## trigonal GeSb₄Te₇, (0001)-plane biaxial strain: -1.6%
rVV10 results
lowest zone-center optical phonon frequency (negative if imaginary): 15.63 cm⁻¹

## antiperovskite Ca₃OPb
GGA-PBEsol results
lowest zone-center optical phonon frequency (negative if imaginary): 103.5 cm⁻¹

## ordered Cd₀.₅Hg₀.₅Se (P3m1, No. 156)
r2SCAN+rVV10 results
volume per atom: 29 Å3/atom

## cementite-type CCo₃, uniaxial strain ∥ [100]: -2.4%
GGA-PBEsol results
total magnetic moment per atom: 0.7 Bohr magnetons per atom

## ordered Al₀.₇₅In₀.₂₅Sb (P4̄3m, No. 215)
GGA-PBE results
lowest zone-center optical phonon frequency (negative if imaginary): 51.82 cm⁻¹
Δn (n_e − n_o): 0.000

## C₄HfNbTa₂ (R3m, No. 160)
PET-MAD-S 1.6 (machine-learned potential) results
B_0: 250 GPa

## PbSeSn₂Te₂ (P3m1, No. 156)
PET-OMat-S (machine-learned potential) results
lowest zone-center optical phonon frequency (negative if imaginary): 32.68 cm⁻¹

## I₂NbSe, 2D sheet, +1.2% equibiaxial in-plane strain
GGA-PBEsol results
VBM depth below vacuum: 5.2 eV

## LuY (R3̄m, No. 166)
SevenNet-l3i5 (machine-learned potential) results
lowest zone-center optical phonon frequency (negative if imaginary): 57.75 cm⁻¹

## As₂Cd₂Sr (P3̄m1, No. 164), (0001)-plane biaxial strain: -2.4%
PET-MAD-S 1.6 (machine-learned potential) results
strain energy E_s: 10.53 meV per atom
⟨σ_∥⟩ (tension positive): -2.811 GPa

## PdPt₅ (P6̄m2, No. 187)
EAM (force field) results
volume per atom: 15 Å3/atom

## ordered W₀.₅Mo₀.₅S₂, 2D sheet, +2.25% equibiaxial in-plane strain
GFN1-xTB (tight binding) results
lowest zone-center optical phonon frequency (negative if imaginary): 110.5 cm⁻¹

## MgSe₆Sn₅ (P4mm, No. 99)
LDA results
volume per atom: 26 Å3/atom

## HfTa (P3̄m1, No. 164)
r²SCAN results
density of electronic states g(E) within roughly 0.2 eV on either side of the Fermi level: 1.394 states/eV per atom
average Fermi velocity: 3.153 10⁵ m/s

## C₃GeSi₄ (P4̄m2, No. 115)
PET-OMAD-S (machine-learned potential) results
volume per atom: 12 Å3/atom

## cubic perovskite O₃PbSn (Pm3̄m, No. 221), starting from the Pm-3m structure
HSE results
calculated bandgap: 2.7 eV
measured: O3PbSn (Fd-3m): band gap 2.8 eV (powder, UV-vis diffuse reflectance)

## Ca₆GeN₂Si (Fm3̄m, No. 225)
MACE-MPA-0 (machine-learned potential) results
polycrystalline shear modulus in the Voigt-Reuss-Hill approximation: 31.11 GPa
modulus of elasticity (Hill average): 76.31 GPa
elastic stiffness c11: 75.12 GPa
elastic stiffness c12: 32.13 GPa
elastic stiffness c44: 39.86 GPa
Poisson's ratio ν_H in the Hill approximation: 0.226

## GeS, 2D sheet, -3% equibiaxial in-plane strain
GGA-PBE results
electron affinity: 3.4 eV

## SnGeSiN4 (Cm)
optB88-vdW results
formation energy per atom: -0.1 eV/atom

## CK₂O₃ (P6₃/mmc, No. 194), uniaxial strain ∥ [0001]: +1.5%
SevenNet-0+D3(BJ) (machine-learned potential) results
volume per atom: 17 Å3/atom
measured: unstrained CK2O3 (P21/c): volume 15.66 Å³/atom (diffraction)

## IrMoO₄, 2D sheet
GGA-PBE results
density of electronic states g(E) within roughly 0.2 eV on either side of the Fermi level: 0.425 states/eV per atom

## CSi3 (P3m1), +0.5% uniaxial strain along [0001]
GFN1-xTB (tight binding) results
calculated bandgap: 0.0 eV

## CdMg₂S₄Zn (Pm, No. 6), +2.25% biaxial strain in (010), no Poisson relaxation
GGA-PBEsol results
calculated bandgap: 1.8 eV

## AuNaO₂ (C2/m, No. 12)
WC results
calculated bandgap: 1.1 eV

## CaFCl (P4/nmm), +0.75% biaxial strain in the (001) plane
PBEsol0 results
calculated bandgap: 7.8 eV

## NbTi5C2N2 (C2), -1% biaxial strain in the (001) plane
PET-OMat-S (machine-learned potential) results
strain energy E_s: 3.148 meV per atom
⟨σ_∥⟩ (tension positive): -4.330 GPa

## ordered Mg₀.₂₅Zn₀.₇₅O (R3m, No. 160), (101̄0)-plane biaxial strain: -1.5%
GGA-PBE results
length of lattice vector c: 31.47 Å
crystal density: 4.858 g/cm³
mean nearest-neighbor separation: 1.987 Å
d_min(Mg–first shell): 1.977 Å
longest Mg–neighbour distance in the first coordination sphere: 1.983 Å
strain along the (101̄0) plane normal: 1.537 %

## As₂CoMnV₂ (R3m, No. 160), (112̄0)-plane biaxial strain: -3%
GGA-PBE results
strain energy E_s: 27.24 meV per atom
⟨σ_∥⟩ (tension positive): -10.94 GPa

## rock salt HfN (Fm3̄m, No. 225), under 10 GPa pressure
MACE-MPA-0 (machine-learned potential) results
remark: without LO-TO splitting
highest optical phonon frequency at Γ: 427 cm⁻¹

## NaCdSb (Pnma), -0.8% biaxial strain in the (001) plane
GGA-PBEsol results
remark: without LO-TO splitting
highest optical phonon frequency at Γ: 156 cm⁻¹

## KNa₅S₆ (Amm2, No. 38)
PET-MAD-S 1.6 (machine-learned potential) results
remark: without LO-TO splitting
highest optical phonon frequency at Γ: 493 cm⁻¹

## CoGe₄Pt₃ (Pm, No. 6)
r²SCAN results
volume per atom: 15 Å3/atom